DFT results

Experiment gives GaCuI4 (I-4) a volume of 35.91 Å³/atom (diffraction). Calculations on GaCuI4 [No. 82] with GGA-PBEsol yield an atomic volume of 35 Å³ per atom.

Calculations on tetragonal TiBaO3 [No. 99] (under an applied pressure of 7.5 GPa) with GGA-PBEsol (remark: doubtful) yield a directional harmonic mean hole mass ⟨1/mh*⟩⁻¹ of 1.115 m0.

With PBE+D3(BJ), we obtain for Sn2ZnMgO6 [No. 146] a conduction-band effective mass of 0.22 m0.

Calculations on Cd2AgCCl [No. 25] (ordered P4mm structure) with GGA-PBE (remark: doubtful: it relaxed to a cell whose proportions differ from the given one's by over 8%) yield an atomic volume of 19 Å³ per atom.